Calculated properties

Compound  Symmetry  System  lab value  Method  Remark  Result
Sr2BiTaO6  Pmm2  pressure: 4 GPa  -  DFT (r2SCAN)  doubtful  CBM effective mass 1.31 mₑ
perovskite-type GdRh3B  -  +4.5% shear, axes [110] and [001]  unstrained GdRh3B (cubic perovskite, Pm-3m): saturation moment per atom 1.374 μB (ceramic, 2 K, isothermal magnetisation)  DFT-PBEsol  -  net spin moment 1.40 Bohr magnetons per atom
hexagonal gadolinium oxysulfide  P-3m1  -  volume 17.12 Å³/atom (diffraction)  SevenNet-0 (machine-learned potential)  -  atomic volume 17.4 Å³/atom
hexagonal yttrium phosphate  P6222  -  -  TPSS  -  mh* (harmonic average over directions) 3.094 mₑ
In4Te2SeS  -  sheet, +1.5% uniaxial strain along a shortest lattice vector  -  DFT-PBEsol  -  calculated smallest direct gap 0.917 eV
WMoGe2Si2  Cm  under biaxial strain of -1% in the (001) plane  -  DFT-PBEsol  -  lattice parameter a 7.926 Å; unit-cell edge length b 4.555 Å; length of lattice vector c 9.235 Å; ρ_calc 9.586 g cm⁻³; mean NN distance 2.601 Å; minimum first-shell coordination distance d_min of W 2.590 Å
In4Se3S  Pm-3m  +3% uniaxial strain along [111]  -  DFT (r2SCAN)  -  electronic density of states near the Fermi level (within about 0.2 eV) 0.473 states/eV per atom; σ (uniaxial, tension positive) 1.283 GPa
PbCdSSe  P3m1  under uniaxial strain of +1% in the [11-20] direction  -  DFT-PBE  -  atomic volume 25.5 Å³/atom